DFT results

Within LAK, gray tin (tin) is found to have a density of states within about 0.2 eV of the Fermi level of 0.035 states/eV per atom, a shear modulus (Hill average) of 23.78 GPa, a Young's modulus (Hill average) of 58.35 GPa, an elastic constant C11 of 58.24 GPa, an elastic constant C12 of 24.30 GPa and an elastic constant C44 of 29.81 GPa. Measurements on it find a C11 of 69 GPa (semiconducting form), a C12 of 29.3 GPa (inelastic neutron scattering) and a C44 of 36.2 GPa (gray tin). Measurements on Sn (tetragonal (white tin), I41/amd) find a Young's modulus of 53 GPa. Measurements on Sn (β, I41/amd) find a shear modulus of 18 GPa. NbCr2Si6 [No. 21] was studied in TPSS, where its density of states within about 0.2 eV of the Fermi level equals 0.445 states/eV per atom. Within DFT-r2SCAN, Hf2Ti3CN4 [No. 160] is found to have a density of states within about 0.2 eV of the Fermi level of 0.361 states/eV per atom. Ta2CrN3 [No. 187] (at 4 GPa) was studied in DFT-PBE, where its density of states within about 0.2 eV of the Fermi level equals 0.458 states/eV per atom. RbYAl8 [No. 12] (+0.5% biaxial strain in the (010) plane) was studied in DFT (LDA) (remark: doubtful), where its density of states within about 0.2 eV of the Fermi level equals 0.279 states/eV per atom. Ti2CAl [No. 166] (at 2 GPa) was studied in DFT-PBEsol, where its density of states within about 0.2 eV of the Fermi level equals 0.369 states/eV per atom and its mean Fermi velocity equals 3.785 10⁵ m/s. Within DFT-PBEsol, ZrTiSiGe [No. 6] is found to have a density of states within about 0.2 eV of the Fermi level of 0.550 states/eV per atom. Sr2Ga3Al5 [No. 3] (at 1 GPa) was studied in DFT-r2SCAN, where its density of states within about 0.2 eV of the Fermi level equals 0.209 states/eV per atom. Ni3Sn2Bi2 [C2/m] (-2% biaxial strain in the (010) plane) was studied in DFT-r2SCAN (remark: doubtful: the k-mesh, or the interpolation on it, may be too coarse), where its density of states within about 0.2 eV of the Fermi level equals 0.412 states/eV per atom. Within WC, CuInSn [No. 107] (at 1 GPa) (remark: doubtful) is found to have a density of states within about 0.2 eV of the Fermi level of 0.490 states/eV per atom and a mean Fermi velocity of 9.360 10⁵ m/s. Within DFT-PBEsol, HfNbSi2 [Pmmm] is found to have a density of states within about 0.2 eV of the Fermi level of 0.545 states/eV per atom and a mean Fermi velocity of 5.290 10⁵ m/s. AgIn [No. 187] was studied in DFT-PBE, where its density of states within about 0.2 eV of the Fermi level equals 0.307 states/eV per atom and its mean Fermi velocity equals 11.22 10⁵ m/s. Within DFT-PBEsol, isoferroplatinum (Pt3Fe) is found to have a density of states within about 0.2 eV of the Fermi level of 1.155 states/eV per atom, a mean Fermi velocity of 3.146 10⁵ m/s, a spin polarisation near the Fermi level of -38.38 % and a largest spin moment on one atom of 3.197 μB. Measurements on it find an ordered moment of 3.3 μB (Cu3Au type, for Fe, atomically ordered, neutron diffraction). LaRhSi3 [No. 107] was studied in optB88-vdW, where its density of states within about 0.2 eV of the Fermi level equals 0.364 states/eV per atom. Within WC, MnCoTe2 [No. 51] (-3% biaxial strain in the (001) plane) is found to have a density of states within about 0.2 eV of the Fermi level of 0.796 states/eV per atom, a spin polarisation near the Fermi level of -1.56 % and a largest spin moment on one atom of 2.221 μB. Within rSCAN, YHg [Pm-3m] (+1% biaxial strain in the (001) plane) is found to have a density of states within about 0.2 eV of the Fermi level of 0.802 states/eV per atom, a mean Fermi velocity of 4.559 10⁵ m/s, an energy relative to the unstrained cell of 1.464 meV/atom and a mean in-plane stress, positive in tension of 0.894 GPa. Au2Ni3Sn2 [No. 8] was studied in DFT (LDA), where its density of states within about 0.2 eV of the Fermi level equals 0.596 states/eV per atom. RhAl [Pm-3m] (on the lattice of NiAl) was studied in DFT (LDA), where its density of states within about 0.2 eV of the Fermi level equals 0.192 states/eV per atom, its mean Fermi velocity equals 6.957 10⁵ m/s, its shear modulus (Hill average) equals 161.6 GPa, its Young's modulus (Hill average) equals 424.0 GPa, its elastic constant C11 equals 547.9 GPa and its elastic constant C12 equals 288.6 GPa. Within rev-vdW-DF2, Co2Al5 [C2/m] (+0.8% biaxial strain in the (100) plane) is found to have a density of states within about 0.2 eV of the Fermi level of 0.416 states/eV per atom. Within DFT-PBEsol, SnGe [No. 160] (+1.6% biaxial strain in the (0001) plane, other dimensions held) is found to have a density of states within about 0.2 eV of the Fermi level of 0.125 states/eV per atom, an energy relative to the unstrained cell of 4.880 meV/atom and a mean in-plane stress, positive in tension of 1.796 GPa. TaNi3GeSi3 [No. 6] (+0.75% biaxial strain in the (001) plane) was studied in revTPSS, where its density of states within about 0.2 eV of the Fermi level equals 0.413 states/eV per atom, its energy relative to the unstrained cell equals 0.616 meV/atom and its mean in-plane stress, positive in tension equals 1.677 GPa. Within DFT-PBEsol, rock-salt zirconium nitride [No. 225] is found to have a density of states within about 0.2 eV of the Fermi level of 0.329 states/eV per atom, a mean Fermi velocity of 10.30 10⁵ m/s, a shear modulus (Hill average) of 159.6 GPa, a Young's modulus (Hill average) of 400.0 GPa, an elastic constant C11 of 589.2 GPa and an elastic constant C12 of 110.5 GPa. Experiment gives it a shear modulus of 159 GPa (NaCl type), a Young's modulus of 510 GPa (fcc), a C11 of 471 GPa (295 K, neutron scattering) and a C12 of 88 GPa (rock salt). AgCu2Co [No. 187] was studied in DFT-r2SCAN, where its density of states within about 0.2 eV of the Fermi level equals 0.532 states/eV per atom, its mean Fermi velocity equals 5.401 10⁵ m/s, its spin polarisation near the Fermi level equals -42.59 % and its largest spin moment on one atom equals 1.947 μB. Within DFT (LDA), Ta2NbC3 [No. 139] (+3% shear strain between [100] and [001]) is found to have a density of states within about 0.2 eV of the Fermi level of 0.289 states/eV per atom.